Simulation summary

GGA-PBE gives InAlO3 [R3m] (+1.6% uniaxial strain along [0001], other dimensions held) an energy relative to the unstrained cell of 2.413 meV/atom and a uniaxial stress, positive in tension of 4.640 GPa.

HSE predicts that ordered Ga₀.₂₅In₀.₇₅N [P3m1] has a calculated smallest direct gap of 0.873 eV.

r²SCAN gives La₂RuInO₆ [I4/m] a density of states within about 0.2 eV of the Fermi level of 0.439 states/eV per atom, a spin polarisation near the Fermi level of -100 % and a largest spin moment on one atom of 0.806 μB.

GGA-PBE predicts that AgMo3 [R-3m] has a volume of 16.3 Å³ per atom.

GGA-PBE predicts that β-quartz silicon(IV) oxide (+0.75% biaxial strain parallel to (10-10)) has an energy relative to the unstrained cell of 1.020 meV/atom and a mean in-plane stress, positive in tension of 1.560 GPa.

HSE gives a sheet of HfTiS6 (+2% biaxial strain in its plane) (remark: doubtful) an electron affinity of 4.79 eV.

LDA gives PdCu₃As₂ [P-4m2] a volume of 14.0 Å³ per atom.

Experimentally, unstrained BiTe (P-3m1) has a volume of 33.94 Å³/atom (diffraction). PET-MAD-S 1.6+D3(BJ) (machine-learned potential) predicts that tsumoite (bismuth monotelluride) (-1% biaxial strain parallel to (0001)) has a volume of 34.6 Å³ per atom.

GGA-PBEsol gives an isolated sheet of W₂MoS₄Se₂ (isotropic in-plane strain of +4%) (remark: doubtful) an electron affinity of 4.67 eV.

GGA-PBE predicts that LiCuInS₃ [Imm2] (at 1.5 gigapascals) has a lattice constant a of 3.547 Å, a lattice constant b of 4.479 Å, a lattice constant c of 14.15 Å, a density of 4.158 g/cm³, a mean distance to the nearest neighbour of 2.381 Å and a shortest distance from Cu to its first shell of neighbours of 2.251 Å.

GGA-PBE predicts that ordered Si₀.₅Sn₀.₅ [Pm-3m] (remark: doubtful) has a density of states within about 0.2 eV of the Fermi level of 0.533 states/eV per atom.

When unstrained InSb (zincblende, F-43m) is measured, the bulk modulus is 46.5 GPa (ultrasonic). GGA-PBE gives InSb (indium monoantimonide) (constrained to the GaSb lattice) a bulk modulus of 86 GPa.

GGA-PBEsol predicts that ordered Hf₀.₂₅Ti₀.₇₅Si [Pm] (-1.5% biaxial strain parallel to (001)) has a density of states within about 0.2 eV of the Fermi level of 0.299 states/eV per atom, an energy relative to the unstrained cell of 6.581 meV/atom and a mean in-plane stress, positive in tension of -4.479 GPa.

PET-MAD-S 1.6+D3(BJ) (machine-learned potential) predicts that GaAl₃P₃As [Cm] (+1% biaxial strain parallel to (001)) has an energy relative to the unstrained cell of 1.814 meV/atom and a mean in-plane stress, positive in tension of 1.383 GPa.

GGA-PBE gives WC-type zirconium monotelluride (+1.5% biaxial strain parallel to (0001)) (remark: doubtful) a density of states within about 0.2 eV of the Fermi level of 0.180 states/eV per atom.

rVV10 gives GeGa₂Sb₂S₇ [P3m1] a mean electron effective mass of 0.35 electron masses.